First-principles data

crystal & symmetry & case & theory & result & measured \\
\hline
K3Au(N3)2 & P-3m1 & gap: HSE06, wavelength: 589, thickness: 500 & r2SCAN+rVV10 with independent particles and HSE06's gap, at long wavelengths & static refractive index in the independent-particle approximation 1.87; static birefringence Δn (IPA) 0.388 & - \\
NiCs4O5 & P-1 & - & r2SCAN+U & ΔEf -1.2 eV/atom & - \\
MgCs6Si8 & Pa-3 & - & r2SCAN meta-GGA & theoretical bandgap energy 2.0 eV & - \\
RhRbF3 & Pm-3m & - & r2SCAN meta-GGA & volume 15 Å³/atom & - \\
PtMnLa & Pnma & - & GGA-PBEsol & crystallographic density Dx 10.30 g cm⁻³; DOS at EF 0.87 per eV per atom & - \\
Al2Fe3Ge3 & P-1 & - & DFT-LDA & magnetic moment 0.0 μB per atom & - \\
Co2MnB3 & Pnma & - & r2SCAN meta-GGA & ΔEf -0.3 eV/atom & - \\
Mn5Na5P4N & P4/n & - & r2SCAN meta-GGA & volume 18 Å³/atom & - \\
GaCo4Ca2P3 & P4mm & - & r2SCAN meta-GGA & modulus of elasticity in shear 80 GPa; tensile modulus 189 GPa & - \\
RhMgLiSi & F-43m & - & r2SCAN meta-GGA & compression modulus 114 GPa & - \\
Co3O4 & Fd-3m & - & GGA-PBE & maximum magnetic moment on an individual atom 2.13 μB; saturation magnetic polarisation Js 0.00 T; energetic preference for ferromagnetism over the lowest-lying alternative ordering -30 meV per magnetic atom & ordered moment = 3.02 μB (normal spinel, for Co) \\
CaSr2F6 & Immm & - & r2SCAN meta-GGA & crystallographic density Dx 3.99 g cm⁻³; energy relative to the most stable decomposition products 12 meV atom⁻¹; E_coh per atom 5.45 eV/atom & - \\
KNbB2O6 & R-3 & - & r2SCAN meta-GGA & volume 13 Å³/atom & - \\
cubic Laves phase Be2Ti & - & - & GGA-PBEsol & magnetic moment 0.4 μB per atom & - \\
PaRbS3 & Pm-3m & - & r2SCAN+rVV10 & ΔEf -1.8 eV/atom & - \\
CaGe2P2 & R-3m & - & HSE06 hybrid DFT & theoretical bandgap energy 0.0 eV & - \\
LaTh3 & Pm-3m & - & r2SCAN meta-GGA & crystallographic density Dx 10.62 g cm⁻³; energy relative to the most stable decomposition products 43 meV atom⁻¹; E_coh per atom 5.40 eV/atom; DOS at EF 1.18 per eV per atom & - \\
InNi5EuAs2 & P4/mmm & - & r2SCAN meta-GGA & ΔEf -0.5 eV/atom & - \\
CrInMnI6 & P-31c & - & r2SCAN+U+rVV10 & maximum magnetic moment on an individual atom 4.61 μB; saturation magnetic polarisation Js 0.00 T; magnitude of the spin polarization at the Fermi level 0.0 %; energetic preference for ferromagnetism over the lowest-lying alternative ordering -24 meV per magnetic atom & - \\
GaNbHfC & P3m1 & - & r2SCAN meta-GGA & volume 15 Å³/atom & - \\
B2O3 & I-42d & - & HSE06 hybrid DFT & theoretical bandgap energy 7.4 eV & B2O3 (amorphous): optical gap = 7.2 eV \\
InCu2Pd2Ho & P-4m2 & - & r2SCAN meta-GGA & ΔEf -0.5 eV/atom & - \\
Sn2Ag2Te3 & R-3m & start: HSE06 & GW (G0W0@HSE06) & theoretical bandgap energy 0.8 eV & - \\
CsLiBeTe2 & Cmme & - & r2SCAN+rVV10 & volume 29 Å³/atom & - \\